| Crystal | Space group | Case | Method | Remark | Result | measured |
|---|---|---|---|---|---|---|
| mercury sulfide (HgS) | Pmmn | - | DFT-PBEsol | - | shear modulus (Hill average) 9.73 GPa; Young's modulus (Hill average) 27.14 GPa; Poisson's ratio (Hill average) 0.394; longitudinal speed of sound in a polycrystal 2.844 km/s; transverse speed of sound in a polycrystal 1.188 km/s; elastic Debye temperature 131.7 K | HgS (cinnabar, P3121): longitudinal speed of sound = 2.4 km/s, transverse speed of sound = 1.27 km/s; HgS (phase not stated): Debye temperature = 152 K (calorimetric, extrapolated to 0 K) |
| Ta3Pd2 intermetallic | I4/mmm | biaxially strained by +2% in the (001) plane | r²SCAN+SOC | doubtful | energy relative to the unstrained cell 11.09 meV/atom | - |
| 4Hb-tantalum disulfide | - | - | HSE06+D3(BJ) | - | lowest optical phonon at the zone centre (negative if imaginary) 26.25 cm⁻¹ | - |
| Ba2SrCaTe4 (barium strontium calcium telluride) | Cmmm | - | PBEsol+D3(BJ)-ATM | - | formation energy -1.7 eV/atom | - |
| LaAuCdSb2 | P3m1 | - | vdW-DF3-opt2 | - | shear modulus (Hill average) 21.36 GPa; Young's modulus (Hill average) 56.46 GPa; elastic constant C11 102.9 GPa; elastic constant C12 39.03 GPa; elastic constant C13 34.63 GPa; elastic constant C33 65.28 GPa | - |
| Na2InAlSeS3 | P1 | - | DFT-r2SCAN | - | volume 25 Å³/atom | - |
| W2Cu3Zn intermetallic | P4/mmm | with the lattice vectors of W2Ir3Zn | DFT-r2SCAN | - | resistivity times mean free path, ρλ (along c) 24.67 10⁻¹⁶ Ω m² | - |
| HfV2N (hafnium vanadium nitride) | P4/nmm | - | r²SCAN+SOC | - | density of states within about 0.2 eV of the Fermi level 0.825 states/eV per atom | - |
| ZrAuCl6 (zirconium gold chloride) | P-1 | biaxially strained by -3% in the (010) plane | r²SCAN+D3(BJ) | without LO-TO splitting | highest zone-center phonon frequency 353 cm-1 | - |
| SrCaLa4In2N2 | I4/mmm | uniaxial [110] strain of +3.6% | optB86b-vdW | - | computed band gap 0.0 eV | - |
| InGaSSe | P3m1 | - | CAM-B3LYP | - | computed band gap 3.9 eV | - |
| Sn2ZrS2Se4 | P-3m1 | - | r²SCAN+rVV10 | - | formation energy -0.9 eV/atom | - |
| ScAuO2 (scandium gold oxide) | R-3m | - | mBJ | - | mean electron effective mass 0.67 m_e | - |
| Ti3Cu4Ge2 (titanium copper germanide) | P-62m | - | r²SCAN+SOC | - | density of states within about 0.2 eV of the Fermi level 0.450 states/eV per atom | - |
| TiMo2GaC2 (titanium molybdenum gallium carbide) | P6_3/mmc | - | DFT-r2SCAN | - | density 7.676 g/cm³; mean distance to the nearest neighbour 2.228 Å; lattice constant a 2.995 Å; lattice constant c 18.57 Å; mean distance from the Ga site to its 12 nearest neighbours 2.875 Å | - |
| Ag2ZnSnSe3S | Cm | - | DFT-PBEsol | - | formation energy -0.3 eV/atom | - |
| Mg2CdZnS4 (magnesium cadmium zinc sulfide) | I-42m | - | DFT-r2SCAN | - | hole mass (harmonic mean over directions) 0.546 m_e; highest zone-centre vibration of the computed cell 347.5 cm⁻¹ | - |
| rhombohedral bismuth | R-3m | biaxially strained by +1.6% in the (11-20) plane, cell otherwise fixed | DFT (LDA) | without LO-TO splitting | highest zone-center phonon frequency 98 cm-1 | unstrained Bi (rhombohedral (A7), R-3m): highest zone-centre phonon = 98 cm⁻¹ (Raman) |
| SrAg2Se2 (strontium silver selenide) | P-3m1 | - | DFT-PBEsol | - | elastic Debye temperature 190.7 K | - |
| InAl5N4As2 | R3 | biaxially strained by +2.4% in the (0001) plane, cell otherwise fixed | DFT-r2SCAN | - | mean distance to the nearest neighbour 2.012 Å; shortest distance from N to its first shell of neighbours 1.855 Å; longest distance from N to its first shell of neighbours 1.965 Å | - |
| AgIrS2 (silver iridium sulfide) | R-3m | with the lattice vectors of NaIrS2 | DFT-HSE06 | - | mean distance to the nearest neighbour 2.513 Å; mean distance from the Ag site to its 6 nearest neighbours 2.858 Å | - |
| In3Al2P2Sb3 | R3m | uniaxial [1-100] strain of +1.5% | DFT-r2SCAN | - | energy relative to the unstrained cell 1.182 meV/atom; uniaxial stress, positive in tension 0.967 GPa | - |
| CdHg2Zn2S5 | R3m | - | DFT-r2SCAN | - | lowest optical phonon at the zone centre (negative if imaginary) 17.66 cm⁻¹ | - |
| TmBi2S4Br | P4/mmm | - | DFT-PBEsol | without LO-TO splitting | highest zone-center phonon frequency 278 cm-1 | - |
| Mg2Sc6C (magnesium scandium carbide) | Fm-3m | - | HISS | without LO-TO splitting | highest zone-center phonon frequency 502 cm-1 | - |
| SnGe4S2Se3 | R3m | - | DFT (LDA) | doubtful: the gap is so narrow that the bands may be inverted | hole mass (harmonic mean over directions) 0.200 m_e | - |
| AgSn2P3 (silver tin phosphide) | Cc | - | DFT-HSE06 | - | computed smallest direct gap 0.362 eV | - |
| InAlGa2Sb4 (indium aluminum gallium antimonide) | I-4 | - | PET-OMAD-S+D3(BJ) (machine-learned potential) | - | bulk modulus 51 GPa | - |
| AuInTe4 | C2/m | - | DFT-HSE06 | - | density of states within about 0.2 eV of the Fermi level 0.100 states/eV per atom; shear modulus (Hill average) 13.23 GPa; Young's modulus (Hill average) 33.96 GPa; Poisson's ratio (Hill average) 0.283; longitudinal speed of sound in a polycrystal 2.439 km/s; transverse speed of sound in a polycrystal 1.341 km/s | - |
| CuAu-type InGaAs2 | - | uniaxial [001] strain of +2% | SCAN+rVV10 | - | energy relative to the unstrained cell 2.586 meV/atom; uniaxial stress, positive in tension 1.250 GPa | - |
| Pb3CdSe4 (lead cadmium selenide) | C2/m | biaxially strained by -2.25% in the (010) plane | DFT-r2SCAN | doubtful | static dielectric constant 115 | - |
| MgCd4Te5 (magnesium cadmium telluride) | R3m | under uniaxial strain of +2.25% in the [1-100] direction, other dimensions fixed | DFT-PBEsol | - | lowest optical phonon at the zone centre (negative if imaginary) 20.92 cm⁻¹ | - |